Calculated properties

Within GGA-PBEsol, wurtzite GaAs (-1% (11-20) biaxial strain) is found to have an energy relative to the unstrained cell of 2.333 meV/atom and a mean in-plane stress, positive in tension of -1.549 GPa. Within PET-OMAD-S+D3(BJ) (machine-learned potential), GeHfO4 (space group P2_1/c, monoclinic) is found to have a bulk modulus of 227 GPa. In the lab, GeHfO4 (I41/a) shows a bulk modulus of 242 GPa (high-pressure angle-dispersive powder X-ray diffraction). Within LDA, VGe2 (space group I4/mmm, tetragonal) is found to have a volume of 14.0 Å³ per atom. HfTaTiSi6 (space group P2, monoclinic) was studied in vdW-DF-cx, where its computed band gap equals 0.00 eV. Within optB86b-vdW+SOC, OsCuAl (space group P4/nmm, tetragonal) is found to have a computed band gap of 0.00 eV. Ti2RuSi2 (space group Immm) (+1.6% biaxial strain in the (001) plane) was studied in PET-OMat-S (machine-learned potential) (remark: without LO-TO splitting), where its highest zone-center phonon equals 454 cm⁻¹. Within r²SCAN, BaMgAuAg (space group R3m, rhombohedral) is found to have a phonon-limited resistivity at 300 K of 17.7 μΩ cm. Au2InAlS2Se2 (space group C2, monoclinic) was studied in PET-OMat-S (machine-learned potential), where its shear modulus (Hill average) equals 11.29 GPa, its Young's modulus (Hill average) equals 29.76 GPa, its Poisson's ratio (Hill average) equals 0.318, its longitudinal speed of sound in a polycrystal equals 2.650 km/s, its transverse speed of sound in a polycrystal equals 1.368 km/s and its elastic Debye temperature equals 153.8 K. RuPd5GeSi2 (space group Amm2, orthorhombic) was studied in GGA-PBEsol, where its bulk modulus equals 196 GPa. Within r²SCAN, PbAg2SiSTe3 (space group Cm, monoclinic) is found to have a hole mass (harmonic mean over directions) of 0.436 m_e. Within TPSS, MnIn4 (space group Im-3m, cubic) is found to have a magnetic moment of 0.00 μB per atom. Within HSE06, Mg2CdZn2O5 (space group R-3m, rhombohedral) (under uniaxial strain of +1.5% in the [1-100] direction, other dimensions fixed) is found to have a computed smallest direct gap of 3.097 eV. Within r²SCAN, LaBiO2S (space group P2_1/m, monoclinic) is found to have a volume of 20.3 Å³ per atom. Dy2CuAu (space group Fm-3m) (+4.5% shear strain between [110] and [001]) was studied in optPBE-vdW, where its density of states within about 0.2 eV of the Fermi level equals 4.500 states/eV per atom, its mean Fermi velocity equals 0.876 10⁵ m/s, its spin polarisation near the Fermi level equals -86.25 %, its largest spin moment on one atom equals 4.524 μB, its energy relative to the unstrained cell equals 4.891 meV/atom and its shear stress equals 1.487 GPa. LiLaRhSb (space group F-43m, cubic) was studied in mBEEF, where its electron effective mass equals 0.43 electron masses. BiNbO4 (space group I4_1/a, tetragonal) was studied in Hartree-Fock, where its computed smallest direct gap equals 11.41 eV. When BiNbO4 (P-1) is measured, the band gap is 3.36 eV (powder, diffuse reflectance).